First-principles data

* 1T-MoS2 [P-3m1]: DFT-PBEsol volume 17 Å³ per atom; vs experiment: MoS2 (R3m): volume = 17.73 Å³/atom (diffraction)
* Sm2Bi2Si3O12 [I213, cubic]: DFT-r2SCAN formation energy -2.8 eV per atom
* Bi3Te2Cl10 [P-1, triclinic]: DFT-r2SCAN electronic permittivity 4.74
* La4AgCd3 [Im-3m, cubic]: DFT-r2SCAN formation energy -0.3 eV per atom
* Ba2Pd4Sb2S [P-3m1, trigonal]: DFT-PBEsol formation energy -1.0 eV per atom
* lithium aluminum disulfide (LiAlS2) [I-42d, tetragonal]: DFT-r2SCAN formation energy -1.5 eV per atom
* HgIn3 [Pm-3m, cubic]: DFT-PBEsol density 9.15 g/cm³, states at Fermi level 0.42 per eV per atom
* gallium monoselenide (GaSe) [P-3m1, trigonal]: r²SCAN+D4 mean electron mass within the layers 0.14 mₑ